wurtzite SiC, (11-20) biaxial strain, ε = +2.4%
functional: DFT (r2SCAN)
remark: without LO-TO splitting
highest Γ-point phonon frequency: 799 1/cm
observed: unstrained SiC (3-layer polytype, F-43m): highest zone-centre phonon 795 cm⁻¹ (Raman)

ScCdGaAl (Pmmm)
functional: MS-PBEl
remark: doubtful: it includes the strain energy of another functional's geometry
formation enthalpy: -0.40 eV/atom

IrPSe (P213)
functional: DFT (LDA)
volume per atom: 16.0 A^3/atom

TiCuAl4 (Amm2)
functional: DFT-PBEsol
formation enthalpy: -0.28 eV/atom

inverse Heusler Fe2CoSi
functional: DFT-PBEsol
electronic DOS in a window of about ±0.2 eV centered on the Fermi energy: 0.416 states/eV per atom
mean Fermi speed: 4.035 10⁵ m/s
spin polarisation of the electronic states near the Fermi level: 47.36 %
largest on-site spin moment: 2.623 Bohr magnetons

Ti3Ir2NiGa3 (P-62m)
functional: MACE-MPA-0 (machine-learned potential)
formation enthalpy: -0.74 eV/atom

PbSi3Ge4 (R3m)
functional: PET-OMAD-S (machine-learned potential)
c44: 26.02 GPa
ν_VRH: 0.297
polycrystalline P-wave velocity: 4.492 km s⁻¹
polycrystalline transverse sound velocity: 2.414 km s⁻¹
θD from the mean sound velocity: 280.3 K

PtSn2S5Se (P3m1)
functional: rVV10
ρ: 5.492 g cm⁻³
mean nearest-neighbour distance: 2.580 Å
unit cell dimension a: 3.736 Å
cell length c: 16.81 Å
mean bond length between the Pt site and its 6 nearest neighbours: 2.505 Å

gamma-TiCu, (100) biaxial strain, ε = +2.4%
functional: hybrid DFT (HSE06)
computed band gap: 0.00 eV

Ba2CaPbSe4 (P2/m)
functional: PET-OMat-S (machine-learned potential)
volume per atom: 32.7 A^3/atom

Sr2Pd3 (Immm)
functional: AM05
volume per atom: 22.8 A^3/atom

InAl3Sb2As2 (Cm)
functional: DFT (LDA)
volume per atom: 26.5 A^3/atom

TaCu3 (Pm-3m)
functional: WC
electronic DOS in a window of about ±0.2 eV centered on the Fermi energy: 1.504 states/eV per atom
mean Fermi speed: 2.396 10⁵ m/s

ScNiRhSi2 (I-4m2)
functional: AM05
volume per atom: 14.3 A^3/atom

chalcopyrite BeSiN2, (100) biaxial strain, ε = -0.75%
functional: DFT-PBEsol
computed band gap: 3.35 eV

NbCoNiSi2 (I-4m2)
functional: hybrid DFT (HSE06)
remark: doubtful
lowest zone-centre optic mode frequency (negative when imaginary): 144.8 1/cm